First-principles data

| Compound | Space group | Case | Functional | Remark | Result | measured |
|---|---|---|---|---|---|---|
| MnP-type ruthenium monophosphide(100) surface | - | 8.2 Å thin film | r2SCAN | - | density of states within about 0.2 eV of the Fermi level 0.740 states/eV per atom | - |
| Zr4CP4 | I4/mmm | - | PET-MAD-S 1.6 (machine-learned potential) | - | volume 24.2 Å³/atom | - |
| GeS2 (germanium disulfide) | P3221 | - | MACE-MPA-0+D3(BJ) (machine-learned potential) | - | volume 22.4 Å³/atom | GeS2 (I-42d): volume = 22.88 Å³/atom (diffraction) |
| YNbO4 (yttrium niobate) | P2/c | (001) surface plane, 7.9 Å thin film | PBEsol | - | calculated band gap 3.56 eV | bulk YNbO4 (C2/c): band gap = 4.1 eV (powder, absorption edge and luminescence excitation) |
| dhcp aluminum(0001) surface | - | 4.7 Å thin film | SCAN | - | calculated band gap 0.00 eV | bulk Al (Fm-3m): band gap = 0 eV (a metal, no gap) |
| ordered Hf0.25Zr0.25Ti0.5O2 | C222 | - | SevenNet-0+D3(BJ) (machine-learned potential) | doubtful: the cell and its end members may not have kept one structure | energy of mixing from HfTiO4 and ZrTiO4 in the I-4m2 structure -0.073 meV/atom | - |
| α-quartz beryllium fluoride | - | S at the F position, site fraction 1/18 | MS2 | - | net spin moment of the cell 1 μB; largest spin moment on one atom 0.481 μB | - |
| thortveitite-type magnesium pyroarsenate | C2/m | Si at the As position, site fraction 1/6 | HSE06+D3(BJ)-ATM | - | calculated widest gap near the Fermi level 3.373 eV; calculated gap between filled and empty levels 1.727 eV; net spin moment of the cell 1 μB; largest spin moment on one atom 0.384 μB | - |
| Na3AsS4 (sodium thioarsenate) | I-43m | (001) surface plane, 17.5 Å thin film | HSE06@PBE | - | calculated band gap 2.69 eV | - |
| shcherbinaite (vanadium(V) oxide) | - | - | PBE+U | - | calculated band gap 2.19 eV | optical gap = 2.3 eV (orthorhombic layered (Pmmn), single crystal, 300 K, transmission EELS) |
| ordered GaTe0.75Se0.25 | - | 2D slab | PBE+D3(BJ) | doubtful: it includes the strain energy of another functional's geometry | energy of mixing from GaTe and GaSe as such sheets 11.68 meV/atom | - |
| Si5C3 | P-43m | neutral C-on-Si antisite (next to 4 Si), 32-atom cell | r2SCAN | - | mean outward shift of the defect site's first shell of neighbours -0.250 Å; largest shift of a host atom 0.250 Å | - |